Calculated properties

Within HISS+SOC, the (100) surface plane of potassium indium telluride KInTe2 in No. 140 (film thickness 12.8 Å) is found to have a calculated bandgap energy of 2.19 eV. The (001) surface of CsPO2H2 in Pnma (11.9 Å film) was studied in DFT-HSE06, where its calculated bandgap energy equals 5.93 eV. double perovskite Ba2MgUO6 was studied in DFT-HSE06, where its calculated maximum gap around the Fermi energy equals 3.973 eV and its calculated HOMO-LUMO gap equals 3.973 eV. A neutral Cl_i center in Cs2SnCl4Br2 in No. 139 (pure-element reservoirs, 36-atom supercell) was studied in DFT-r2SCAN, where its ΔEf equals 1.33 eV. A Lu_Ti center in MgAgAs-type TiPtGe (1/8 substitution) was studied in DFT (LDA) (remark: doubtful), where its net magnetic moment of the simulation cell (spin only) equals 0.011 μ_B and its largest local spin magnetic moment μ_spin equals 0.001 μ_B. Sr2Pb in Pnma was studied in DFT-PBEsol, where its lattice parameter along the a axis equals 8.230 angstrom, its unit-cell parameter b equals 5.431 angstrom, its lattice constant c equals 10.09 angstrom, its crystal density equals 5.635 g/cm3, its mean NN distance equals 3.375 angstrom and its separation of the closest pair of atoms equals 3.321 angstrom. Experimentally, Sr2Pb (Pnma) has a = 8.445, b = 5.391, c = 10.139 Å (diffraction, on the paper's own axes). Sc3Rh intermetallic in No. 62 was studied in HSE12s, where its calculated bandgap energy equals 0.00 eV. Experimentally, Sc3Rh (phase not stated) has a band gap of 0 eV (a metal, no gap). Within PET-OMat-S (machine-learned potential), GaGe2Sb in No. 122 is found to have a heat of formation of 0.02 eV/atom. Within DFT-PBEsol, a neutral Vac_W center in ordered W0.125Mo0.875 in No. 123 (supercell size: 32 atoms) (remark: doubtful) is found to have an electronic density of states near the Fermi level (within about 0.4 eV) of 0.611 states/eV per atom. CaAgCu2Ni2 intermetallic in No. 44 was studied in SevenNet-0 (machine-learned potential), where its volume equals 14.8 Å³ per atom. Within DFT (LDA), Sn3Si4C3 in P1 is found to have an electronic density of states near the Fermi level (within about 0.4 eV) of 0.203 states/eV per atom. A P_S center (site 1 of 5) in Zr2Sn3S5Se5 in No. 1 (1/10 substitution) was studied in rVV10, where its substitutional energy equals 1.66 eV.